DFT results

Pt2Mo-type VNi2 [Immm]
functional: LAK
remark: doubtful: it includes the strain energy of another functional's geometry
heat of formation: -0.1 eV atom⁻¹

ordered Ga0.8Al0.2P [Imm2], -1% biaxial strain in the (010) plane
functional: GFN1-xTB (tight binding)
strain energy Es: 2.015 meV per atom
direction-averaged in-plane stress σip (positive for tension): -1.464 GPa

WSnS3Se [P3m1], -2% biaxial strain in the (0001) plane
functional: PBE+D3(BJ)
unit cell dimension a: 3.288 Å
lattice constant c: 12.71 Å
calculated density: 6.663 g/cm³
average nearest-neighbor distance ⟨dNN⟩: 2.525 Å
distance from tungsten to the closest atom in its first coordination shell: 2.437 Å
longest W–X distance (X = first-shell neighbor): 2.438 Å

In4C2Sn [R3m], +4.5% biaxial strain in the (0001) plane, other dimensions held
functional: vdW-DF-C09
density of states within about 0.2 eV of the Fermi energy: 0.306 states/eV per atom

BiAlO3 [R3m], +0.5% biaxial strain in the (0001) plane
functional: PBEsol
calculated minimum direct band gap: 2.877 eV

AlBAs2 [P-6m2]
functional: PBE+D3(BJ)
average volume per atom: 18 Å³ per atom

CaTi4S8 [R-3m], -1% uniaxial strain along [11-20]
functional: PBE
average volume per atom: 21 Å³ per atom

defect chalcopyrite HgAl2Se4 [I-4], +1.5% biaxial strain in the (110) plane
functional: MACE-MPA-0 (machine-learned potential)
average volume per atom: 28 Å³ per atom
experiment: unstrained HgAl2Se4 (I-4): volume = 24.99 Å³/atom (diffraction)

orthorhombic NaBF4, +1% biaxial strain in the (001) plane
functional: PBE
lowest zone-centre optic mode frequency (negative when imaginary): 39.29 1/cm
direction-averaged optical dielectric constant: 1.737
polarization-averaged long-wavelength refractive index: 1.318
experiment: unstrained NaBF4 (orthorhombic, Cmcm): refractive index = 1.3068 (at 589 nm, greatest principal value)

Al6Se5S, 2D sheet, +1% biaxial strain in its plane
functional: LAK
CBM depth below vacuum: 3.6 eV

AlB5N6 [P-62m], +3% uniaxial strain along [1-100]
functional: LDA
remark: doubtful
direction-averaged hole mass mh (harmonic mean): 1.042 mₑ

Pb6SiO8 [P63mc]
functional: r2SCAN
calculated minimum direct band gap: 2.711 eV